DFT results

BaCo2Ge in P6_3/mmc, no. 194
functional: PBEsol
volume: 20.4 Å³/atom

Co4GeSiY2 in Amm2, no. 38, spins ferromagnetic
functional: r²SCAN
remark: doubtful
volume: 15.8 Å³/atom

Pt2CoPdNi4Si4 in Amm2
functional: PBEsol
volume: 12.1 Å³/atom

AgCu4NiSn2 in Pm
functional: PET-OMat-S (machine-learned potential)
volume: 15.0 Å³/atom

AlN2V3 in P6_3/mmc, no. 194
functional: HSE06
volume: 10.4 Å³/atom

beta′-RuTa, -1% biaxial strain in the (100) plane
functional: TPSS
volume: 15.6 Å³/atom
measured: unstrained RuTa (P4/mmm): volume = 15.37 Å³/atom (diffraction)

SiCoGe in Pnma
functional: PBEsol
volume: 13.8 Å³/atom

Mo2Se2Te4Zr in P3m1, no. 156
functional: r2SCAN+rVV10
volume: 26.3 Å³/atom